DFT (PBE) gives Th₆IrAl₂ [I4/m] a ΔE_f of -0.4 eV per atom.

DFT (PBE) predicts that LaOS [Cmce] has a ΔE_f of -2.6 eV per atom.

DFT (PBE) gives K₂PtAs₂ [Cmcm] a ΔE_f of -0.5 eV per atom.

r²SCAN+U gives Sm3FeO6 [Cmc21] a ΔE_f of -3.3 eV per atom.

r²SCAN+rVV10 predicts that Co₂PdS₃ [P4₂/mmc] has a ΔE_f of -0.5 eV per atom.

DFT (PBE) gives V₃S [I-42m] a ΔE_f of -0.6 eV per atom.

r2SCAN meta-GGA gives VW₂P [I-42m] a ΔE_f of -0.4 eV per atom.

DFT (PBE) predicts that LaNiSb [P63/mmc] has a ΔE_f of -0.9 eV per atom.

HSE06 hybrid DFT gives BaTi2N2Se2 [Immm] a ΔE_f of -1.6 eV per atom.

In experiments on LiFeO2 (alloy, Fm-3m), the formation enthalpy is -750.7 kJ/mol (solution calorimetry). r2SCAN meta-GGA gives monoclinic β-LiFeO₂ a ΔE_f of -1.9 eV per atom.

r²SCAN+rVV10 gives Fe₂BrF₅ [P4/nbm] a ΔE_f of -2.3 eV per atom.

Experimentally, RuO2 (P42/mnm) has a formation enthalpy of -72.8 kcal/mol (298 K). r²SCAN+rVV10 predicts that RuO₂ [P2₁/m] (non-spin-polarized) has a ΔE_f of -1.0 eV per atom.

r2SCAN meta-GGA predicts that Ca₂Zr₃O₈ [Pm] has a ΔE_f of -3.6 eV per atom.

r2SCAN meta-GGA gives LaAlGe [P4₂mc] a ΔE_f of -0.8 eV per atom.

r²SCAN+rVV10 gives Y₄P₃ [R-3m] a ΔE_f of -1.6 eV per atom.

r2SCAN meta-GGA gives HoThAsS [P4/mmm] a ΔE_f of -1.9 eV per atom.

r2SCAN meta-GGA gives NaTcO₃ [Pnma] a ΔE_f of -1.8 eV per atom.

r²SCAN+U gives Ac₂CoMnO₆ [P6₃mc] a ΔE_f of -2.8 eV per atom.

r2SCAN meta-GGA predicts that UVC₂ [Pnma] has a ΔE_f of -0.5 eV per atom.

HSE06 hybrid DFT gives AgF3 [R-3c] a ΔE_f of -0.9 eV per atom.

r2SCAN meta-GGA gives YCoSi2 [Cmcm] a ΔE_f of -0.7 eV per atom.

DFT (PBE) gives PaPt3 [Pm-3m] a ΔE_f of -0.9 eV per atom.

r2SCAN meta-GGA predicts that Ni₄Zn [I4/m] has a ΔE_f of -0.1 eV per atom.

DFT (PBE) predicts that La₂Lu₄O₉ [C2/m] has a ΔE_f of -3.4 eV per atom.

r2SCAN meta-GGA predicts that Ta₅W₄Sn [R-3m] has a ΔE_f of -0.1 eV per atom.

r2SCAN meta-GGA predicts that Mo₃Co₂Be₁₈ [Fd-3m] has a ΔE_f of -0.1 eV per atom.

HSE06 hybrid DFT gives KCoF₄ [R3m] a ΔE_f of -2.5 eV per atom.

r2SCAN meta-GGA predicts that ZrIr2 [Fd-3m] has a ΔE_f of -0.7 eV per atom.

HSE06 hybrid DFT predicts that Ba₂PI [R-3m] has a ΔE_f of -1.6 eV per atom.

r²SCAN+rVV10 predicts that Tl₂CaTe₂ [R-3m] has a ΔE_f of -0.9 eV per atom.

r²SCAN+rVV10 gives Na2CdSe2 [P-4m2] a ΔE_f of -1.0 eV per atom.

r2SCAN meta-GGA gives Tl₄NdTe₅ [R-3m] a ΔE_f of -0.6 eV per atom.